Q: What does r2SCAN+rVV10 give for Rb3CrI5Cl (Pm)?
A: The formation energy from the elements is -1.4 eV atom⁻¹.

Q: What does HSEsol give for monoclinic lead dibromide (PbBr₂) (P2₁/c, No. 14)?
A: The formation energy from the elements is -1.0 eV atom⁻¹.
As measured, PbBr2 (PbCl2 type, Pnma) has a formation enthalpy of -66.2 kcal/mol (298 K).

Q: What does DFT (PBE) give for cubic HfGe (Fm-3m, No. 225)?
A: The formation energy from the elements is -0.6 eV atom⁻¹.

Task: estimate the DFT (r2SCAN) result for tetragonal KIrSn₄ (I4/mcm, No. 140).
Answer: formation energy from the elements -0.2 eV atom⁻¹

Q: What does DFT (r2SCAN) give for tetragonal BaLa₂Se₄ (I-42d, No. 122)?
A: The formation energy from the elements is -2.4 eV atom⁻¹.

Task: estimate the r2SCANh result for monoclinic Na₂LiScO₂(N₃)₂ (Cm, No. 8).
Answer: formation energy from the elements -1.1 eV atom⁻¹

Q: What does DFT (r2SCAN) give for hexagonal CsRbTe₂ (P-6m2, No. 187)?
A: The formation energy from the elements is -1.0 eV atom⁻¹.

Task: estimate the r2SCAN+rVV10 result for orthorhombic TlCuHfS₃ (Cmcm, No. 63).
Answer: formation energy from the elements -1.2 eV atom⁻¹

Q: What does DFT (r2SCAN) give for Fe5Ru4Ge3 (I4/mmm)?
A: The formation energy from the elements is -0.2 eV atom⁻¹.

Task: estimate the r2SCAN+rVV10 result for GdSb2 (Cmce).
Answer: formation energy from the elements -0.9 eV atom⁻¹

Q: What does DFT (r2SCAN) give for monoclinic NaLiO (C2/m, No. 12)?
A: The formation energy from the elements is -1.6 eV atom⁻¹.

Q: What does DFT (r2SCAN) give for Ta₅Si₃C Nowotny phase?
A: The formation energy from the elements is -0.6 eV atom⁻¹.

Q: What does DFT (r2SCAN) give for HgC2O2N2 (Cmce)?
A: The formation energy from the elements is 0.4 eV atom⁻¹.
Experiment gives it a formation enthalpy of 268 kJ/mol (298 K).

Q: What does DFT (r2SCAN) give for rhombohedral LiWO₃ (R3c, No. 161)?
A: The formation energy from the elements is -2.3 eV atom⁻¹.

Q: What does DFT (r2SCAN) give for monoclinic Ba₂Pb₂BiO₈ (C2/m, No. 12)?
A: The formation energy from the elements is -1.7 eV atom⁻¹.

Q: What does DFT (PBE) give for alpha-potassium nitrate (Pnma, No. 62)?
A: The formation energy from the elements is -1.0 eV atom⁻¹.
In experiments on it, the formation enthalpy is -494.5 kJ/mol (298.15 K, National Bureau of Standards evaluation of thermochemical measurements).

Q: What does r2SCAN+rVV10 give for monoclinic Cu₂PtCl₆ (C2/m, No. 12)?
A: The formation energy from the elements is -0.7 eV atom⁻¹.

Task: estimate the DFT (r2SCAN) result for tetragonal LaCu₂BS₄ (I-42m, No. 121).
Answer: formation energy from the elements -1.1 eV atom⁻¹

Q: What does vdW-DF-cx give for orthorhombic Ag₂CuNbSe₄ (I222, No. 23)?
A: The formation energy from the elements is -0.4 eV atom⁻¹.

Q: What does vdW-DF-cx give for orthorhombic magnesium dichloride (MgCl₂) (Pbcn, No. 60)?
A: The formation energy from the elements is -2.0 eV atom⁻¹.
Experiment gives MgCl2 (R-3m) a formation enthalpy of -640 kJ/mol (298 K, thermochemical tables).

Q: What does DFT (r2SCAN) give for monoclinic BaAl₂O(BO₃)₂ (C2, No. 5)?
A: The formation energy from the elements is -3.0 eV atom⁻¹.

Q: What does DFT (r2SCAN) give for orthorhombic Mn₂Ir (Pnma, No. 62)?
A: The formation energy from the elements is -0.4 eV atom⁻¹.

Task: estimate the DFT (r2SCAN) result for orthorhombic TcGa₂Ge (Pmn2₁, No. 31).
Answer: formation energy from the elements -0.2 eV atom⁻¹

Q: What does r2SCAN+U give for tetragonal Cs₂V₂HF₅ (P4/mmm, No. 123)?
A: The formation energy from the elements is -2.5 eV atom⁻¹.